First-principles data

SnSi5 (P3m1) was studied in GFN1-xTB (tight binding), where its minimum optical phonon frequency ω_min at the Γ point (imaginary modes negative) equals 51.83 cm^-1.
Al2Au (I4/mcm) was studied in EAM (force field), where its average volume per atom equals 19 Å^3/atom. Experimentally, Al2Au (Fm-3m) has a volume of 18.00 Å³/atom (diffraction).
Within rSCAN, Pb2BiTaO6 (Amm2) ([001]–[100] shear strain: +2.25%) is found to have a harmonic mean of the directional hole effective masses of 0.643 m_e, a strain energy Es of -0.191 meV atom⁻¹ and a τ of -0.114 GPa.
ScSi2NbO8 (I-4m2) (-2.4% equibiaxial strain in (110)) was studied in LAK, where its computed direct gap Eg,dir equals 3.493 eV.
Within SevenNet-0 (machine-learned potential), pyrochlore Lu2Hf2O7 is found to have a longitudinal sound speed in the polycrystalline material of 5.620 km/s, a transverse elastic wave velocity in the polycrystal of 3.120 km/s and a θD^el of 442.9 K.
Li2CoNiO4 (C2/m) was studied in DFT (PBEsol), where its density equals 5.016 g/cc, its average distance from each atom to its closest neighbor equals 1.936 Å, its lattice parameter along the a axis equals 9.384 Å, its b-axis length equals 2.812 Å, its c-axis length equals 4.972 Å and its lattice parameter β (conventional cell) equals 99.40 °.
NaY2CuS4 (Cmcm) was studied in DFT (PBEsol), where its formation enthalpy equals -1.7 eV per atom.
Within GW (G₀W₀@PBE), Cs2SiSe3 (C2/m) ([001]–[010] shear strain: +5.4%) is found to have a computed VBM–CBM gap of 3.8 eV.
Sr2MnCoO6 (P4/mmm) ([100]–[001] shear strain: +5.4%) was studied in PET-OMat-S (machine-learned potential), where its strain energy Es equals 9.198 meV atom⁻¹ and its τ equals 4.633 GPa.
NbMoC2 (Pmm2) (-0.5% equibiaxial strain in (001)) was studied in r2SCAN meta-GGA, where its average volume per atom equals 11 Å^3/atom.
Within B3LYP, InGa3TeSe3 (P3m1) is found to have a computed direct gap Eg,dir of 0.921 eV.
Within rVV10, AlB2N2P (Cm) is found to have a harmonic mean of the directional hole effective masses of 1.287 m_e.